Simulation summary

Compound, Symmetry, Case, Method, Remark, Result, experimental value
Cr3W4, "R-3m, No. 166", -, SevenNet-0 (machine-learned potential), -, volume 14.5 Å³ per atom, -
ordered Mg0.2Cd0.4Hg0.4Te, "Imm2, No. 44", "(001) biaxial strain, ε = +1.5%", SCAN+rVV10, -, calculated band gap 0.35 eV, -
LaCsS2, "R-3m, No. 166", "under biaxial strain of +1.6% in the (11-20) plane, other dimensions fixed", HSE06@PBE, -, calculated band gap 3.36 eV, -
ordered Cs2CaCl2I0.5Br1.5, "Amm2, No. 38", -0.5% [010] uniaxial strain, GGA-PBEsol, -, strain energy 0.108 meV per atom; uniaxial normal stress (compression negative) -0.146 GPa, -
RuYbO3, "Pnma, No. 62", -, MACE-MPA-0 (machine-learned potential), -, lowest zone-center optical phonon frequency (negative if imaginary) 52.71 cm⁻¹, -
NiFe2Mn, "P4/mmm, No. 123", "(001) biaxial strain, ε = +1.6%", GGA-PBEsol, doubtful, strain perpendicular to the (001) plane -1.554 %, -
AgZrHf, "P4/nmm, No. 129", -, HSE, doubtful: it includes the strain energy of another functional's geometry, E_form -0.11 eV/atom, -
Ge6Se5Te, "C2/m, No. 12", "+1% strain along [010], no Poisson relaxation", r²SCAN, -, strain energy 0.657 meV per atom; uniaxial normal stress (compression negative) 1.053 GPa, -
tantalum disulphide, "R3m, No. 160", at 6 GPa, r2SCAN+D3(BJ), -, elastic stiffness coefficient c13 30.46 GPa; elastic stiffness coefficient c33 127.5 GPa; elastic stiffness coefficient c44 28.08 GPa; VRH Poisson's ratio 0.269, -
CoTiGe, "P-62m, No. 189", at 2.5 GPa, r²SCAN, -, a 6.144 angstrom; c lattice constant 3.675 angstrom; calculated density 7.439 g/cm3; nearest-neighbor distance averaged over all atoms 2.443 angstrom; minimum first-shell distance around Co 2.369 angstrom; longest center-to-vertex distance in the Co coordination polyhedron 2.939 angstrom, "CoTiGe (Fe2P type, P-62m) at ambient pressure: a = 6.222, c = 3.728 Å"
ordered In0.2Ga0.4Al0.4P, "I-4m2, No. 119", "(001) biaxial strain, ε = -4.5%", PET-OMat-S (machine-learned potential), -, "strain energy 35.82 meV per atom; average in-plane normal stress (+ tensile, − compressive) -6.128 GPa", -
HgCu2GeSe2Te2, "Amm2, No. 38", -, r²SCAN, -, volume 25.9 Å³ per atom, -
InCu6Ge, "P4/mmm, No. 123", -, HSE, -, E_form -0.02 eV/atom, -
NbTaO, "P4mm, No. 99", -, rVV10, -, elastic stiffness coefficient c33 344.4 GPa; elastic stiffness coefficient c44 56.69 GPa; VRH Poisson's ratio 0.363, -
TaMo2B2, P4/mbm, -, DFT-LDA, -, DOS within ~0.2 eV of EF 0.482 states/eV per atom, -
Ba9Ge4O, "I4/m, No. 87", -, HSE, -, E_form -0.84 eV/atom, -
Ag3GeF7, R3m, +1.5% uniaxial strain along [11-20], GGA-PBEsol, -, average electron effective mass 0.44 mₑ, -
C4H15B11Br6Si, "P-1, No. 2", -, PET-MAD-S 1.6+D3(BJ) (machine-learned potential), -, volume 13.3 Å³ per atom, "volume = 13.51 Å³/atom (150 K, diffraction)"
FeSc4, "I4/m, No. 87", -, DFT-LDA, -, DOS within ~0.2 eV of EF 1.078 states/eV per atom, -
PbHg3Sn4Se2Te6, "Pm, No. 6", -, PET-OMAD-S (machine-learned potential), -, volume 28.6 Å³ per atom, -
V3Sb2, "R-3m, No. 166", -, r²SCAN, -, DOS within ~0.2 eV of EF 0.796 states/eV per atom, -
ordered MoS0.5Se1.5, "P3m1, No. 156", "(0001) biaxial strain, ε = -3%", rev-vdW-DF2, without LO-TO splitting, highest optical phonon frequency at Γ 436 cm⁻¹, -
IrLa4O7, "C2/m, No. 12", -3% [010] uniaxial strain, SevenNet-0 (machine-learned potential), -, volume 15.6 Å³ per atom, -
orthorhombic indium orthovanadate, -, "(001) biaxial strain, ε = +2%", r²SCAN, -, average electron effective mass 2.27 mₑ, -